Simulation summary

| Crystal | Space group | Case | Method | Remark | Result | experimental value |
|---|---|---|---|---|---|---|
| Fe2O(NO3)4 | #5 | - | r²SCAN+U+rVV10 | - | shear elastic modulus 14 GPa; modulus of elasticity in tension 37 GPa | - |
| NaSc3Ga4Hf2N10 | #156 | - | r2SCAN | - | volume 11.8 Å^3/atom | - |
| Ni4ZnGa6Ge2 | #166 | - | r2SCAN | - | calculated density 7.64 g/cc; energy relative to competing phases 138 meV/atom; E_coh per atom 3.63 eV per atom; electronic density of states at the Fermi level N(EF) 0.32 per eV per atom | - |
| CdIn35Bi35O | Pm | - | r²SCAN+rVV10 | - | calculated density 8.72 g/cc; energy relative to competing phases 39 meV/atom; E_coh per atom 2.63 eV per atom; electronic density of states at the Fermi level N(EF) 0.23 per eV per atom | - |
| BaMo2O5F4 | #4 | - | HSE06+D3 | - | magnetization M 0.00 μ_B/atom | - |
| Nb4Fe5Ni2Si | #12 | (001) surface | r2SCAN | - | E_vac − EF 4.14 eV | - |
| MgS | #194 | - | HSE06 | - | volume 21.1 Å^3/atom | MgS (Fm-3m): volume 17.61 Å³/atom (diffraction) |
| Sr5Ga6O14 | Cmc21 | - | HSE06 | - | theoretical smallest direct gap 4.72 eV | - |
| hR24-WB3 | - | - | PBEsol | - | magnetization M 0.00 μ_B/atom | - |
| NaLi4CuSb2 | #160 | - | HSE06 | - | theoretical smallest direct gap 1.57 eV; theoretical energy gap including spin-orbit interaction 0.86 eV | - |
| TaSe2 | P-6m2 | - | r²SCAN+rVV10 | the magnetic order is undecided | maximum atomic magnetic moment μ_max 0.40 μ_B; magnetization 0.14 T; abs((N_↑ − N_↓)/(N_↑ + N_↓)) at EF 38 %; lowest energy among non-FM spin configurations, referenced to FM 2 meV per magnetic atom | - |
| BaAg2SnS4 | #23 | (100) surface | the study of adsorption in HSE06 (starting from r²SCAN+rVV10's structures) | - | ΔE_S* (HSE06) 0.75 eV | - |
| Mo2SiC | #194 | (10-12) surface | r2SCAN | - | γ_surf 1.67 J/m² | - |
| Bi4Ge5BO17F | #1 | - | PBEsol | - | volume 14.3 Å^3/atom | - |
| PdReN2 | #194 | - | r2SCAN | - | magnetization M 0.00 μ_B/atom | - |
| Ca6Si3O11(OH)2 | #2 | - | HSE06 | - | theoretical energy gap 6.34 eV | - |